DFT results

When trigonal O8P3Rb (0001) (space group P-3) is calculated with r2SCAN, the ionization potential (IP) is 5.53 eV. We ran PET-MAD on cubic Co3Sn7 (100) (space group Im-3m) and found that its E_ads(H2, molecular) (MLIP energies and geometries) is -0.85 eV. When orthorhombic Ag4La3Sn4 (space group Immm) is calculated with r2SCAN, the crystal density is 7.87 g cm⁻³, the energy relative to competing phases is -33 meV per atom, the cohesive energy per atom is 3.95 eV atom⁻¹ and the Fermi-level density of states is 0.25 per eV per atom. We ran RPBE on tetragonal BiCdCs (001) (space group P4/nmm) and found that its specific surface energy is 0.03 J m⁻². When the (11-1) surface of BaTl8 (space group I4/mmm) is calculated with r2SCAN+rVV10, the work function φ is 3.25 eV. We ran HSE06 on cubic ordered In0.875Al0.125As (space group F-43m) and found that its calculated E_gap is 0.70 eV. When tetragonal Si3Tc5 (101) (space group I4/mcm) is calculated with r2SCAN, the work function φ is 4.83 eV. We ran r2SCAN on fluoroperovskite CaCsF3 and found that its shear modulus is 31 GPa and its Young's modulus E is 78 GPa. Measurements on it find a shear modulus of 30.6 GPa (Voigt average of measured elastic constants). When SbSiTe3 (space group R-3) is calculated with r2SCAN+rVV10, quasi-harmonic to first order, the αc (300 K, r²SCAN) is 15.6 ×10⁻⁶ K⁻¹. We ran r2SCAN on tetragonal Fe5Ni4 (107) (space group I4/mmm) and found that its specific surface energy is 2.44 J m⁻². We ran r2SCAN on Ta2W3 (space group P4/nmm) (no spin) and found that its crystal density is 18.25 g cm⁻³, its cohesive energy per atom is 8.05 eV atom⁻¹ and its Fermi-level density of states is 0.521 per eV per atom. When orthorhombic Ba2CdS3 (space group Pnma) is calculated with HSE06, the calculated E_gap is 3.16 eV. When the (312) surface of Fe2Co13 (space group C2/m) is calculated with r2SCAN, the specific surface energy is 2.50 J m⁻². We ran r2SCAN on tetragonal K4O5Te (space group I4) and found that its E_f is -1.62 eV atom⁻¹. When cubic BaGeSi (space group P2_13) is calculated with HSE06, the calculated E_gap is 0.43 eV. When hexagonal Pb3Zr5 (space group P6_3/mcm) is calculated with r2SCAN+rVV10, the shear modulus is 47 GPa and the Young's modulus E is 123 GPa. When Lu2Mo3O12 (space group Pbcn) is calculated with PBE0, the E_f is -2.58 eV atom⁻¹. When trigonal AsBa8Bi15O48 (space group P312) is calculated with r2SCAN, the E_f is -1.51 eV atom⁻¹. We ran r2SCAN on tetragonal Au3Zr5 (space group P4/mmm) and found that its E_f is -0.46 eV atom⁻¹. We ran r2SCAN+rVV10 on tetragonal BCuHg2Se4 (space group I-4) (remark: without spin-orbit coupling) and found that its calculated E_gap is 0.06 eV. When rhombohedral ordered ZnTe0.2Se0.8 (space group R3m) is calculated with r2SCAN+rVV10, the net magnetization is 0.00 μ_B/atom. When TiSBr (space group Pmmn) is calculated with r2SCAN+rVV10, the net magnetization is 0.00 μ_B/atom. We ran r2SCAN on Gd(OH)S (space group Pnma) and found that its crystal density is 6.01 g cm⁻³, its energy relative to competing phases is 35 meV per atom and its cohesive energy per atom is 5.23 eV atom⁻¹. When orthorhombic Ni2YZr (space group Pmma) is calculated with r2SCAN, the calculated E_gap is 0.00 eV.